[DFT (r2SCAN)] hexagonal Mn3Zn2O8 (space group P6_3mc): largest site-resolved magnetic moment = 2.49 μB, net magnetization = 0.80 T, FM stabilisation energy against the most favourable competing order = 0.6 meV per magnetic atom
[DFT (r2SCAN)] half-Heusler MnNiSb (space group F-43m): largest site-resolved magnetic moment = 3.88 μB, net magnetization = 0.93 T, magnitude of the spin polarisation P at the Fermi energy = 56 %, FM stabilisation energy against the most favourable competing order = 162 meV per magnetic atom; vs measured: ordered moment = 3.85 μB (for Mn, XMCD sum rules), saturation magnetisation = 0.892 T (Heusler)